How well do first-principles methods describe Rh (Fm-3m)?

Density: calculated: DFT (PBEsol) 12.65 g/cm³; DFT (r2SCAN) 12.45 g/cm³; DFT-LDA 12.89 g/cm³; r2SCAN+rVV10 12.58 g/cm³; derived from the RPA on the volume (on r2SCAN's orbitals) 12.37 g/cm³; DFT (PBE) 12.16 g/cm³ | lab: 12.44 g/cm³ (fcc, 293 K); 12.4 g/cm³ (fcc, 298 K); 12.41 g/cm³ (wrought metal)
Lattice thermal conductivity at 300 K: calculated: DFT (r2SCAN) 50 W/(m K) | lab: 150 W/(m K) (thermal conductivity, fcc, 300 K); 151 W/(m K) (thermal conductivity, fcc, 293 K)
C12: calculated: DFT-LDA 228 GPa; PET-OMat-S (machine-learned potential) 170.8 GPa; HSE06+D3 230 GPa; DFT (PBE) 180.7 GPa; B3LYP 173 GPa; DFT (r2SCAN) 200 GPa; LAK 156.2 GPa; hybrid DFT (HSE06) 205 GPa; HSEsol 225 GPa; r2SCAN+D4 210 GPa; MS2 208 GPa; PW91 178.8 GPa; vdW-DF-C09 209.2 GPa; rSCAN 201.1 GPa | lab: 194 GPa (fcc, 300 K)
C44: calculated: PBE0 216 GPa; hybrid DFT (HSE06) 206 GPa; MS2 210 GPa; DFT (r2SCAN) 197.2 GPa; OFR2 202 GPa; r2SCAN+rVV10 205 GPa; DFT-LDA 223.2 GPa; optB88-vdW 179.9 GPa; BEEF-vdW 172 GPa; DFT (PBEsol) 212.1 GPa; CHGNet 0.3.0 (machine-learned potential) 76.93 GPa; rSCAN 196.5 GPa; AM05 216 GPa; WC 204.9 GPa | lab: 184 GPa (fcc, 300 K); 184.1 GPa (single crystal, 300 K)